First-principles data

At the r²SCAN+D3(BJ) level, monoclinic zirconium tin sulfide ZrSn2S6 (No. 12) (biaxial ε_∥ = -2.25%, (001) plane) shows a lattice parameter along the a axis of 18.70 angstrom, a cell length b of 3.575 angstrom, a c lattice constant of 6.012 angstrom, a theoretical density of 4.305 g/cm³, an average nearest-neighbor distance ⟨d_NN⟩ of 2.540 angstrom and a shortest S–X distance (X in the first shell) of 2.536 angstrom. According to DFT-PBEsol, tetragonal lead tin titanium oxide PbSnTi2O6 (No. 123) has a lattice parameter along the a axis of 3.909 angstrom, a c lattice constant of 7.818 angstrom, a theoretical density of 7.193 g/cm³ and an average nearest-neighbor distance ⟨d_NN⟩ of 2.113 angstrom. At the DFT (LDA) level, TiNbGa2 (Pmmm) (-0.75% biaxial strain in the (001) plane) shows a lattice parameter along the a axis of 2.767 angstrom, a cell length b of 3.891 angstrom, a c lattice constant of 5.574 angstrom, a theoretical density of 7.754 g/cm³, an average nearest-neighbor distance ⟨d_NN⟩ of 2.738 angstrom and a shortest Ga–X distance (X in the first shell) of 2.719 angstrom. Experimentally, GaAs (P63mc) has a = 3.989, c = 6.564 Å (powder). Experimentally, GaAs (sphalerite, F-43m) has a density of 5318 kg/m³. According to DFT-PBEsol, wurtzite gallium arsenide has a lattice parameter along the a axis of 4.011 angstrom, a c lattice constant of 6.607 angstrom, a theoretical density of 5.218 g/cm³ and an average nearest-neighbor distance ⟨d_NN⟩ of 2.461 angstrom. At the DFT-PBE level, orthorhombic Ti4CN3 (No. 65) (biaxial ε_∥ = -0.5%, (100) plane) shows a lattice parameter along the a axis of 6.058 angstrom, a cell length b of 8.496 angstrom, a c lattice constant of 2.999 angstrom, a theoretical density of 5.282 g/cm³, an average nearest-neighbor distance ⟨d_NN⟩ of 2.118 angstrom and a shortest C–X distance (X in the first shell) of 2.105 angstrom. According to DFT-PBE, rhombohedral tin hafnium nitride SnHf5N8 (No. 166) has a lattice parameter along the a axis of 6.455 angstrom, a c lattice constant of 15.60 angstrom, a theoretical density of 9.944 g/cm³, an average nearest-neighbor distance ⟨d_NN⟩ of 2.115 angstrom, a shortest Hf–X distance (X in the first shell) of 2.064 angstrom and a first-shell Hf bond distance (max.) of 2.206 angstrom. At the DFT (r2SCAN) level, rhombohedral hafnium tungsten silicide Hf4WSi5 (No. 166) (under 6 GPa) shows a lattice parameter along the a axis of 3.678 angstrom, a c lattice constant of 45.00 angstrom, a theoretical density of 9.808 g/cm³, an average nearest-neighbor distance ⟨d_NN⟩ of 2.586 angstrom, a shortest Hf–X distance (X in the first shell) of 2.630 angstrom and a first-shell Hf bond distance (max.) of 2.636 angstrom. According to DFT-PBEsol, hexagonal intermetallic CoZn (No. 187) has a lattice parameter along the a axis of 2.559 angstrom, a c lattice constant of 4.110 angstrom, a theoretical density of 8.857 g/cm³ and an average nearest-neighbor distance ⟨d_NN⟩ of 2.531 angstrom. According to PBE+D3(BJ), trigonal Ga2SeS (No. 156) (+1% uniaxial deformation along [11-20]) has a lattice parameter along the a axis of 3.697 angstrom, a c lattice constant of 31.18 angstrom, a theoretical density of 4.480 g/cm³, an average nearest-neighbor distance ⟨d_NN⟩ of 2.417 angstrom, a shortest S–X distance (X in the first shell) of 2.378 angstrom and a first-shell S bond distance (max.) of 2.387 angstrom. At the DFT-PBE level, orthorhombic intermetallic TaW2 (No. 69) (biaxial ε_∥ = -2.4%, (001) plane) shows a lattice parameter along the a axis of 3.139 angstrom, a cell length b of 4.464 angstrom, a c lattice constant of 13.95 angstrom, a theoretical density of 18.65 g/cm³, an average nearest-neighbor distance ⟨d_NN⟩ of 2.728 angstrom and a shortest W–X distance (X in the first shell) of 2.728 angstrom. As measured, Ta2O5 (phase not stated) has a density of 8.02 g/cm³. According to DFT (r2SCAN), tetragonal Ta2O5 (tantalum pentoxide) (No. 139) has a lattice parameter along the a axis of 5.247 angstrom, a c lattice constant of 9.554 angstrom, a theoretical density of 5.580 g/cm³ and an average nearest-neighbor distance ⟨d_NN⟩ of 1.906 angstrom. According to PBE+U, monoclinic yttrium cobalt niobium oxide YCoNb2O8 (No. 13) has a lattice parameter along the a axis of 5.119 angstrom, a cell length b of 5.874 angstrom, a c lattice constant of 10.90 angstrom and a β (conventional cell) of 115.4 °. According to DFT-PBEsol, monoclinic Sn2CGe (No. 6) (under 3 GPa) has a lattice parameter along the a axis of 6.173 angstrom, a cell length b of 2.773 angstrom, a c lattice constant of 8.726 angstrom, a theoretical density of 7.260 g/cm³, an average nearest-neighbor distance ⟨d_NN⟩ of 2.198 angstrom and a shortest Ge–X distance (X in the first shell) of 2.063 angstrom. At the DFT-PBE level, orthorhombic niobium tungsten titanium oxide NbWTi2O8 (No. 44) (-1% uniaxial deformation along [010]) shows a lattice parameter along the a axis of 6.718 angstrom, a cell length b of 6.718 angstrom, a c lattice constant of 5.963 angstrom, a theoretical density of 6.176 g/cm³, an average nearest-neighbor distance ⟨d_NN⟩ of 1.990 angstrom and a shortest Ti–X distance (X in the first shell) of 1.988 angstrom. Experimentally, NaMgF3 (Pnma) has a = 5.486, b = 7.66, c = 5.354 Å (250 K, diffraction, on the paper's own axes) and a density of 3.058 g/cm³ (neighborite, perovskite type, Pcmn, X-ray density). According to DFT (r2SCAN), perovskite sodium magnesium fluoride (No. 62) has a lattice parameter along the a axis of 5.483 angstrom, a cell length b of 7.622 angstrom, a c lattice constant of 5.319 angstrom, a theoretical density of 3.116 g/cm³, an average nearest-neighbor distance ⟨d_NN⟩ of 2.039 angstrom and a shortest interatomic distance involving Mg of 1.979 angstrom. According to DFT-PBEsol, tetragonal cesium sodium indium iodide Cs2NaInI6 (No. 123) has a lattice parameter along the a axis of 6.008 angstrom, a c lattice constant of 12.02 angstrom, a theoretical density of 4.458 g/cm³, an average nearest-neighbor distance ⟨d_NN⟩ of 3.131 angstrom, a shortest In–X distance (X in the first shell) of 2.787 angstrom and a first-shell In bond distance (max.) of 3.004 angstrom. When ZnSiN2 (Pna21) is measured, a = 5.246, b = 6.28, c = 5.022 Å (powder XRD, on the paper's own axes). At the DFT (r2SCAN) level, orthorhombic zinc silicon nitride shows a lattice parameter along the a axis of 5.237 angstrom, a cell length b of 6.257 angstrom, a c lattice constant of 5.025 angstrom, a theoretical density of 4.900 g/cm³, an average nearest-neighbor distance ⟨d_NN⟩ of 1.813 angstrom and a shortest N–X distance (X in the first shell) of 1.735 angstrom. According to DFT-PBEsol, monoclinic ZrNb3CN3 (No. 6) (biaxial ε_∥ = +1.2%, (001) plane) has a lattice parameter along the a axis of 5.320 angstrom, a cell length b of 3.066 angstrom, a c lattice constant of 5.424 angstrom, a theoretical density of 7.956 g/cm³, an average nearest-neighbor distance ⟨d_NN⟩ of 2.205 angstrom and a shortest Zr–X distance (X in the first shell) of 2.257 angstrom. At the DFT-PBE level, cubic magnesium chromium oxide MgCr4O8 (No. 216) shows a lattice parameter along the a axis of 8.338 angstrom, a theoretical density of 4.128 g/cm³, an average nearest-neighbor distance ⟨d_NN⟩ of 1.949 angstrom, a shortest O–X distance (X in the first shell) of 1.930 angstrom and a first-shell O bond distance (max.) of 2.005 angstrom. At the DFT-PBEsol level, monoclinic ZnSiS3 (No. 9) (-1.5% uniaxial deformation along [001]) shows a lattice parameter along the a axis of 6.176 angstrom, a cell length b of 11.22 angstrom, a c lattice constant of 5.966 angstrom, a theoretical density of 3.114 g/cm³, an average nearest-neighbor distance ⟨d_NN⟩ of 2.136 angstrom and a shortest S–X distance (X in the first shell) of 2.048 angstrom. Measurements on Ca2SiO4 (P21/c) find a = 5.48 Å (X-ray diffraction by Midgley, on the paper's own axes) and a density of 3.27 g/cm³ (form I, monoclinic). According to DFT-PBEsol, monoclinic Ca2SiO4 (dicalcium silicate) (No. 14) has a lattice parameter along the a axis of 5.712 angstrom, a cell length b of 8.200 angstrom, a c lattice constant of 9.095 angstrom, a theoretical density of 3.052 g/cm³, an average nearest-neighbor distance ⟨d_NN⟩ of 1.829 angstrom and a β (conventional cell) of 118.4 °. Experimentally, CuScO2 (P63/mmc) at ambient pressure has a = 3.215, c = 11.386 Å (290 K, diffraction). At the DFT-PBE level, hexagonal delafossite CuScO2 (under 3 GPa) shows a lattice parameter along the a axis of 3.207 angstrom, a theoretical density of 4.571 g/cm³, an average nearest-neighbor distance ⟨d_NN⟩ of 1.913 angstrom and a mean distance d_avg of the 6 nearest atoms from the Sc site of 2.114 angstrom. At the DFT-PBE level, rhombohedral potassium manganese platinum fluoride K4MnPtF12 (No. 166) shows a lattice parameter along the a axis of 5.962 angstrom, a c lattice constant of 29.23 angstrom, a theoretical density of 3.512 g/cm³ and an average nearest-neighbor distance ⟨d_NN⟩ of 2.135 angstrom. According to DFT-PBEsol, monoclinic hafnium zirconium oxide HfZr2O6 (No. 5) (-1.2% uniaxial deformation along [100]) has a lattice parameter along the a axis of 10.54 angstrom, a cell length b of 6.211 angstrom, a c lattice constant of 6.811 angstrom, a theoretical density of 3.404 g/cm³, an average nearest-neighbor distance ⟨d_NN⟩ of 1.944 angstrom and a shortest O–X distance (X in the first shell) of 1.935 angstrom. Measurements on BeI2 (Ibam) find a = 6.025, b = 11.316, c = 6.035 Å (diffraction, on the paper's own axes). Measurements on unstrained BeI2 (orthorhombic, Ibam) find a density of 4.325 g/cm³ (298 K). According to PBE+D3(BJ), α-beryllium iodide (No. 72) (-0.8% uniaxial deformation along [001]) has a lattice parameter along the a axis of 5.940 angstrom, a cell length b of 11.31 angstrom, a c lattice constant of 5.928 angstrom, a theoretical density of 4.382 g/cm³, an average nearest-neighbor distance ⟨d_NN⟩ of 2.417 angstrom and a shortest I–X distance (X in the first shell) of 2.417 angstrom. At the DFT (LDA) level, rhombohedral SnGe5N8 (No. 166) (under 8 GPa) shows a lattice parameter along the a axis of 5.807 angstrom, a c lattice constant of 14.34 angstrom, a theoretical density of 7.063 g/cm³, an average nearest-neighbor distance ⟨d_NN⟩ of 1.911 angstrom, a shortest Sn–X distance (X in the first shell) of 2.071 angstrom and a first-shell Sn bond distance (max.) of 2.071 angstrom. At the DFT-PBE level, rhombohedral lithium tantalum niobium oxide Li2TaNbO6 (No. 146) (+0.8% uniaxial deformation along [0001]) shows a lattice parameter along the a axis of 5.178 angstrom, a c lattice constant of 14.07 angstrom, a theoretical density of 5.851 g/cm³, an average nearest-neighbor distance ⟨d_NN⟩ of 1.939 angstrom, a shortest Ta–X distance (X in the first shell) of 1.911 angstrom and a first-shell Ta bond distance (max.) of 2.121 angstrom. According to PBE+D3(BJ), trigonal lead titanium nitride PbTiN2 (No. 156) has a lattice parameter along the a axis of 3.334 angstrom, a c lattice constant of 7.091 angstrom, a theoretical density of 6.888 g/cm³ and an average nearest-neighbor distance ⟨d_NN⟩ of 2.014 angstrom. In experiments on LuGaO3 (phase not stated), the density is 8.8 g/cm³. At the DFT-PBE level, monoclinic lutetium gallium oxide LuGaO3 (No. 12) shows a lattice parameter along the a axis of 11.35 angstrom, a cell length b of 3.230 angstrom, a c lattice constant of 6.966 angstrom, a theoretical density of 7.887 g/cm³, an average nearest-neighbor distance ⟨d_NN⟩ of 2.005 angstrom and a β (conventional cell) of 105.2 °. At the DFT (LDA) level, rhombohedral GeSi7 (No. 160) (biaxial ε_∥ = -4.5%, (0001) plane) shows a lattice parameter along the a axis of 3.672 angstrom, a c lattice constant of 38.52 angstrom, a theoretical density of 2.981 g/cm³, an average nearest-neighbor distance ⟨d_NN⟩ of 2.291 angstrom, a shortest Ge–X distance (X in the first shell) of 2.307 angstrom and a first-shell Ge bond distance (max.) of 2.368 angstrom. At the DFT-PBEsol level, orthorhombic zirconium tungsten oxide ZrWO5 (No. 31) shows a lattice parameter along the a axis of 3.839 angstrom, a cell length b of 3.906 angstrom, a c lattice constant of 13.39 angstrom, a theoretical density of 5.872 g/cm³, an average nearest-neighbor distance ⟨d_NN⟩ of 1.896 angstrom and a shortest O–X distance (X in the first shell) of 1.780 angstrom. At the DFT (r2SCAN) level, orthorhombic hafnium titanium oxide HfTi3O8 (No. 65) (biaxial ε_∥ = +1.5%, (100) plane) shows a lattice parameter along the a axis of 6.518 angstrom, a cell length b of 6.701 angstrom, a c lattice constant of 6.152 angstrom, a theoretical density of 5.563 g/cm³, an average nearest-neighbor distance ⟨d_NN⟩ of 1.980 angstrom and a shortest Ti–X distance (X in the first shell) of 1.952 angstrom.